First-principles data

Within M06-2X, rhombohedral Au3NO3Se in R3c is found to have a calculated minimum direct energy gap of 4.565 eV.
orthorhombic In2W3O12 was studied in r2SCAN+D3(BJ)-ATM, where its calculated minimum direct energy gap equals 5.090 eV.
Within PBEsol+D3, orthorhombic CTe2 in Pbcn is found to have a calculated minimum direct energy gap of 1.197 eV.
Within evGW0@PBEsol, C5H4P2O3Se2 in P-1 (at 2 GPa) is found to have a calculated minimum direct energy gap of 3.196 eV.
Within HSE03, tetragonal Ba2ScTaO6 in P4/mmm is found to have a calculated minimum direct energy gap of 2.307 eV. In experiments on Ba2ScTaO6 (Fm-3m), the band gap is 4.66 eV (powder, diffuse reflectance).
rhombohedral Sr2La2ZnW2O12 in R-3m was studied in hybrid DFT (HSE06), where its calculated minimum direct energy gap equals 4.383 eV.
triclinic C19H14F6N2 in P-1 (under an applied pressure of 1.5 GPa) was studied in HSE06+D3, where its calculated minimum direct energy gap equals 2.595 eV.
Within HSE06+D3, trigonal HfSn4Se10 in P-3m1 (uniaxial [1-100] strain of -4.5%, laterally clamped) is found to have a calculated minimum direct energy gap of 1.500 eV, an energy difference ΔE with respect to the unstrained lattice of 20.17 meV per atom and a σ_uniaxial (tensile > 0) of -5.689 GPa.